Calculated properties

formula	space group	system	theory	remark	result	experimental value
B2 LuAu	-	-	SevenNet-l3i5 (machine-learned potential)	-	B_0 96 GPa	-
ZrAg₂BaTe₄	Cmm2	-	PBEsol	-	lowest ω_opt(Γ) (< 0 if imaginary) 32.26 cm-1	-
CrNaSe₂	R-3m	(0001) in-plane biaxial strain of +3%	PBE+U	-	maximum site-projected spin moment 3.396 μB	unstrained CrNaSe2 (R-3m): ordered moment = 2.36 μB (for Cr, powder neutron diffraction)
Ga₄P₂AsSb	P-42m	-	GFN1-xTB (tight binding)	-	shear modulus (VRH average) 29.71 GPa; VRH Young's modulus 77.09 GPa; second-order elastic constant C11 91.95 GPa; second-order elastic constant C12 50.45 GPa; second-order elastic constant C13 48.60 GPa; second-order elastic constant C33 91.42 GPa	-
WSiC2	P3m1	-	PBEsol	-	volume per atom 11.5 Å³ per atom	-
BiPd₂Y₅	I4/mcm	-	PBE	doubtful: the average over energy may be far from the value at the Fermi level itself, and can even change the other way	D(E) averaged from about 0.4 eV below to about 0.4 eV above E_F 0.989 states/eV per atom	-
GeBi₂Sb₂Te₇	P-3m1	-	rev-vdW-DF2	doubtful: the gap is so narrow that the bands may be inverted	orientationally averaged effective hole mass (harmonic average) 0.058 m_0	-
NiCuAl2	P4/mmm	-	PBE	-	ΔH_f -0.45 eV atom⁻¹	-
MoTiSe₂Te₂	-	two-dimensional crystal, at the lattice parameters of WMoSe₂Te₂	PBEsol	-	D(E) averaged from about 0.2 eV below to about 0.2 eV above E_F 0.596 states/eV per atom	-
Cd₃MgO₄	P3m1	-	PBEsol	-	volume per atom 15.2 Å³ per atom	-
AlGa₂N₃	P6₃mc	-	HSE03	-	calculated bandgap 3.81 eV	AlGa2N3 (alloy, P63mc): band gap = 4.09 eV (film, photoluminescence peak)
Al₇Ni₁₆Er₆	Fm-3m	-	PBE	-	ΔH_f -0.59 eV atom⁻¹	-
GaAlIn₃P₅	Cm	-	PBE+D4	doubtful: it includes the strain energy of another functional's geometry	ΔH_f -0.29 eV atom⁻¹	-
LaMg₇	P4/mmm	(001) in-plane biaxial strain of -2%	PBEsol	-	lowest ω_opt(Γ) (< 0 if imaginary) 88.11 cm-1	-
Ti₅CN₄	I4/m	(001) in-plane biaxial strain of -0.8%	PBEsol	-	calculated bandgap 0.00 eV	-
In₃NiPd	P3m1	uniaxially strained by -0.75% along [11-20]	PBEsol	-	cell parameter a 4.443 Å; length of lattice vector c 5.433 Å; mass density 9.163 g cm⁻³; average nearest-neighbor distance ⟨d_NN⟩ 2.679 Å; shortest bond length from Ni to its first coordination sphere 2.634 Å; longest Ni bond length in the first coordination shell 3.030 Å	-
AgNa₂KO₂	I4mm	-	PBE+D3	-	lowest ω_opt(Γ) (< 0 if imaginary) 92.21 cm-1	-
Al₃InN₄	P3m1	-	HSEsol	-	calculated bandgap 2.44 eV	-
YNa₂S₂F	Cmmm	-	RPBE	-	volume per atom 22.8 Å³ per atom	-
AlBNP	P3m1	-	PBE+D3	-	ΔH_f -0.83 eV atom⁻¹	-
TiCoLu₂O₆	Fm-3m	-	PBEsol	-	mass density 8.705 g cm⁻³; average nearest-neighbor distance ⟨d_NN⟩ 2.021 Å; cell parameter a 7.499 Å; mean distance between the lutetium site and the 12 closest atoms 2.651 Å	-
PbSi₂C₃	P6₃mc	(11-20) in-plane biaxial strain of -1.5%	PET-OMat-S (machine-learned potential)	-	volume per atom 12.7 Å³ per atom	-
zinc silicon nitride (ZnSiN₂)	P-6m2	-	vdW-DF-cx	-	volume per atom 11.5 Å³ per atom	-
B₄N₃P	Imm2	-	PBE+D3(BJ)	-	volume per atom 10.4 Å³ per atom	-
Mo₂S₂SeTe	P3m1	-	PBE+D3(BJ)	-	volume per atom 19.3 Å³ per atom	-
GeSi₃C₃Sn	Pm	+1.5% uniaxial deformation along [001], cell otherwise fixed	TPSS	-	calculated bandgap 0.00 eV	-
Zn₂Mn₂OF₆	Fd-3m	-	r2SCAN	-	calculated E_CBM − E_VBM over the mesh k-points only (may exceed the true E_g, taken as 0 if below 0.1 eV) 0.78 eV	-
indium nitride (InN)	-	+1.5% biaxial strain parallel to (10-10), zero out-of-plane strain	PET-OMat-S (machine-learned potential)	-	elastic strain energy 5.968 meV per atom; ⟨σ_∥⟩ (tension positive) 3.853 GPa	-
TiZrCa₂O₆	Pmm2	-	PBE	doubtful	length of lattice vector c 4.583 Å	-
Ni₂CoFe	F-43m	under 9 GPa	PBE	-	net spin moment 1.37 μ_B/atom	-
MoTi₃N₂	Imm2	uniaxially strained by +1.5% along [010]	PBEsol	-	D(E) averaged from about 0.2 eV below to about 0.2 eV above E_F 0.721 states/eV per atom; elastic strain energy 2.502 meV per atom; uniaxial normal stress (compression negative) 4.166 GPa	-
MgPb₆Se₇	R-3m	-	GFN1-xTB (tight binding)	-	lowest ω_opt(Γ) (< 0 if imaginary) -42.09 cm-1	-